Calculations on a neutral Te vacancy (site 2 of 2) in ordered LiInS0.5Te1.5 [C2] (cell size N_atoms = 32) with evGW@r2SCAN yield a calculated widest DOS gap near the Fermi level E_F of 2.373 eV and a calculated HOMO-LUMO gap of 2.373 eV.
With HISS, we obtain for a (100) film of CoNiPt2 (approximately 9 Å in thickness, {110}-oriented in the parent tetragonal frame, palladium in place of the outermost platinum) a work function of 4.5 eV.
With DFT (r2SCAN), we obtain for a Sc-for-Ge substitution in stannite Cu2GeHgS4 (1 out of 4) a calculated widest DOS gap near the Fermi level E_F of 0.572 eV and a calculated HOMO-LUMO gap of 0.000 eV. In the lab, undoped Cu2GeHgS4 (high-temperature orthorhombic, Pmn21) shows a band gap of 1.6 eV.
Calculations on neutral Mg on the In site (site 1 of 2) in HfIn2MgO6 [R3] (40-atom supercell, elemental reference states) with DFT (r2SCAN) yield a defect formation energy of 0.1 eV.
With DFT (r2SCAN), we obtain for a neutral In-on-Mg antisite (site 2 of 2) in SrMg6In6 [C2/m] (26-atom cell) a mean outward NN displacement Δr around the defect of 0.044 angstrom and a largest displacement magnitude among host-lattice atoms of 0.166 angstrom.
Calculations on Zr3TaS8 [R-3m] with HSE06+D3(BJ) yield a density of electronic states g(E) within roughly 0.4 eV on either side of the Fermi level of 0.255 states/eV per atom.
Calculations on neutral Se on the Pb site (site 4 of 4) in Pb7S4Se3 [C2/m] (42-atom supercell, elemental reference states) with DFT (PBEsol) yield a defect formation energy of 2.3 eV.
With hybrid DFT (HSE06), we obtain for Au3Ba4(0001) surface [R-3m] (thickness t = 9.1 Å) a work function of 2.2 eV.
Calculations on BaGaGePbPt [Aem2] with DFT (PBEsol) yield a bulk modulus of 68 GPa.
With DFT (r2SCAN), we obtain for Mg6ZrO8 [Fm-3m] a calculated widest DOS gap near the Fermi level E_F of 5.307 eV and a calculated HOMO-LUMO gap of 5.307 eV.
With DFT (r2SCAN), we obtain for a neutral Ti vacancy (next to 6 N) in CN4NbTi4 [R-3m] (40-atom supercell, elemental reference states) a defect formation energy of 3.3 eV.
Calculations on ordered Mg0.5Cd0.5S0.75Te0.25 [R3m] with HSE12 yield a calculated minimum vertical band gap of 1.679 eV.
With r2SCAN+D3(BJ), we obtain for a Si-for-Al substitution in AlMg2NaS4 [I-42m] (1 out of 8) a substitution energy E_sub of 3.6 eV.
With DFT (PBEsol), we obtain for the (010) surface of PdPt3Ge2 [Pmc21] (15.2 Å film) a calculated band gap of 0.0 eV.
Calculations on AuIrMg4RhRu [P2/m] with DFT (r2SCAN) yield an atomic volume of 15 Å3/atom.
With DFT (r2SCAN), we obtain for a Ga-for-Al substitution (next to 8 Al, 4 Co, 1 Cu and 1 Ru) in Al3Co3CuRu [P4mm] (1 out of 12) a density of electronic states g(E) within roughly 0.4 eV on either side of the Fermi level of 0.565 states/eV per atom, a near-E_F spin polarization of -39.51 %, a total spin moment per cell of 17.38 μB and a highest spin magnetic moment among all atomic sites of 2.002 μB.
Calculations on neutral Pt on the Y site in Pt5RhY2 [Pbam] (cell size N_atoms = 32) with hybrid DFT (HSE06) yield a density of electronic states g(E) within roughly 0.4 eV on either side of the Fermi level of 0.649 states/eV per atom.
Calculations on Ta2MoZnGa [Pmc21] with BLYP yield a density of electronic states g(E) within roughly 0.4 eV on either side of the Fermi level of 0.389 states/eV per atom.
With DFT (PBEsol), we obtain for C6K2N6Pt [P-31m] a lattice parameter a of 7.386 angstrom and a unit-cell edge length c of 6.740 angstrom. As measured, it has a = 7.393, c = 6.661 Å (296 K, diffraction).
With WC, we obtain for As2CoRh(010) surface [P21/m] (thickness t = 5.3 Å) a work function of 4.9 eV.
With SCAN+rVV10, we obtain for AlAs2Ga5P4(010) surface [Cm] (thickness t = 17.5 Å) (remark: doubtful: it includes the strain energy of another functional's geometry) a surface formation energy of 0.9 J m⁻².
Calculations on CrB-type GeY(110) surface (thickness t = 15.8 Å) with HSE12s+SOC (remark: doubtful: it includes the strain energy of another functional's geometry) yield a surface formation energy of 1.6 J m⁻².
With DFT (r2SCAN), we obtain for Ni4Sb2Y(001) surface [P42/mnm] (thickness t = 10.0 Å) a density of electronic states g(E) within roughly 0.2 eV on either side of the Fermi level of 0.900 states/eV per atom.
Calculations on a Ta-for-Y substitution in Al2CaPd4Y [P-6m2] (1 out of 4) with DFT (PBEsol) yield a density of electronic states g(E) within roughly 0.4 eV on either side of the Fermi level of 0.527 states/eV per atom.
Calculations on Co3Fe2 [P3m1] with DFT (PBEsol) (remark: doubtful) yield a lattice parameter a of 2.444 angstrom and a unit-cell edge length c of 19.79 angstrom.
With HISS, we obtain for a vanadium-for-Mo substitution in alpha-molybdenum trioxide [Pnma] (V doping level: 25%) a calculated HOMO-LUMO gap of 1.820 eV, a total spin moment per cell of 1 μB and a highest spin magnetic moment among all atomic sites of 0.758 μB.
With DFT (PBEsol), we obtain for a neutral P vacancy (site 1 of 5) in As2Ga6InP5 [R3m] (42-atom supercell, elemental reference states) a defect formation energy of 3.4 eV.
With DFT (r2SCAN), we obtain for BiKSeTe [R3m] a m_h* (harmonic average over directions) of 1.705 m0.
With optB88-vdW, we obtain for Al6TaTi5 [Cmmm] a density of electronic states g(E) within roughly 0.4 eV on either side of the Fermi level of 0.782 states/eV per atom.
With r2SCAN+rVV10, we obtain for a neutral O interstitial in Sc2GeSb2Te7 [P-3m1] (36-atom cell) a largest displacement magnitude among host-lattice atoms of 1.258 angstrom.
With hybrid DFT (HSE06), we obtain for CuFePd3(001) surface [Cmcm] (thickness t = 7.7 Å) (remark: doubtful: the cells may be in different spin or electronic states, so their differences needn't come from the stated change) a density of electronic states g(E) within roughly 0.2 eV on either side of the Fermi level of 0.252 states/eV per atom, a near-E_F spin polarization of -15.22 % and a highest spin magnetic moment among all atomic sites of 3.762 μB.
With DFT (LDA), we obtain for a Zn-for-S substitution in 2H-gallium(II) sulfide (Zn doping level: 6.25%) a calculated widest DOS gap near the Fermi level E_F of 0.226 eV and a calculated HOMO-LUMO gap of 0.000 eV. Measurements on undoped GaS (layered hexagonal, P63/mmc) find a band gap of 2.52 eV (photoconductivity spectroscopy).